First-principles data

Sb2Se3, point defect Te_Se (site 1 of 2) in a sheet, 1 out of 18; PBEsol; substitution energy 0.40 eV
KAuCl2 (space group P63/mmc), (11-20) surface, 12.4 Å film; PBEsol; ionization energy 5.90 eV
ordered Sb2S0.5Te2.5 (space group C2/m, no. 12), nanosheet, 1 ML; LDA (remark: doubtful: it includes the strain energy of another functional's geometry); formation energy -0.09 eV per atom
Ti4Mo5 (space group Fmmm, no. 69); r2SCAN; volume 16.0 Å³ per atom
1T-TaTe2 (space group P-3m1, no. 164), nanosheet, 4-layer; N12; work function 4.11 eV
TbCu4In (space group F-43m, no. 216), point defect Ag_Cu, 1 out of 16; PBEsol; lattice constant a 7.179 Å; mean distance from the doped site to its 6 nearest neighbours 2.608 Å; change in volume per atom 1.902 %
CeMnNi4 (space group F-43m, no. 216), point defect Sm_Ce, 1 out of 4; HSE06 (remark: doubtful: the run may have ended in a false, metastable or unconverged electronic or spin state); spin polarisation near the Fermi level -10.95 %; net spin moment of the cell 28.35 μB
ordered In0.5Ga0.5As0.375Sb0.625 (space group P1, no. 1), point defect V_Ga (q = 0) (site 2 of 4), supercell size: 32 atoms; r2SCAN; mean outward shift of the defect site's first shell of neighbours -0.221 Å; largest shift of a host atom 0.342 Å
LaPdIn2 (space group Cmcm), (001) surface, 11.2 Å film; HSE06; density of states within about 0.2 eV of the Fermi level 0.472 states/eV per atom
scheelite-type RbO4I (001) surface, 12.9 Å thick film; SCAN; calculated band gap 3.34 eV
Co4NiCu3 (space group R-3m, no. 166), point defect Mn_Co (next to 6 Co and 6 Cu), 1 out of 16; r2SCAN (remark: doubtful); net spin moment of the cell 32.27 μB
Sb3Se4, point defect V_Sb (q = 0) (site 1 of 2) in a sheet, supercell size: 28 atoms; HSE06 (remark: doubtful); work function 5.27 eV
TaPt9Cu2 (space group P4/mmm, no. 123); SOGGA; density of states within about 0.4 eV of the Fermi level 0.894 states/eV per atom
Sr2SnO4 (110) surface (space group Cmce, no. 64), 7.8 Å thick film; WC; calculated smallest direct gap 2.468 eV; vs experiment: bulk Sr2SnO4 (Cmce): optical gap 4.6 eV (roughly, at an unstated temperature, by optical absorption)
Zr5Ge3 (space group P6_3/mcm, no. 193), point defect Ti_Zr (15-fold site), 1 out of 20; HSE06; density of states within about 0.4 eV of the Fermi level 0.391 states/eV per atom
Eu2SiS4 (space group P2_1/m, no. 11), point defect Lu_Eu (site 2 of 2), 25% Lu-doped; HSE06 (remark: doubtful); net spin moment of the cell 21 μB; largest spin moment on one atom 6.713 μB